orthorhombic CsGdCdSe3 (Cmcm)
functional: r2SCAN+rVV10
lattice constant a: 4.281 Å
lattice constant b: 15.797 Å
lattice constant c: 11.156 Å
measured: a = 4.278, b = 15.832, c = 11.155 Å (153 K, diffraction, on the paper's own axes)

triclinic Cs2In2(Te4O10)(TeO3)2 (P-1)
functional: PBE0
lattice constant a: 5.834 Å
lattice constant b: 7.976 Å
lattice constant c: 11.334 Å
cell angle α: 78.60 degrees
cell angle β: 89.71 degrees
cell angle γ: 71.92 degrees

orthorhombic Ba2SmInTe5 (Cmc21)
functional: B3LYP
lattice constant a: 4.650 Å
lattice constant b: 21.094 Å
lattice constant c: 14.675 Å
measured: a = 4.535, b = 20.151, c = 14.086 Å (153 K, diffraction, on the paper's own axes)

orthorhombic SrBi2Nb2O9 (Cmc21)
functional: r2SCAN
lattice constant a: 24.989 Å
lattice constant b: 5.571 Å
lattice constant c: 5.587 Å
measured: a = 25, b = 5.506, c = 5.506 Å (diffraction, on the paper's own axes)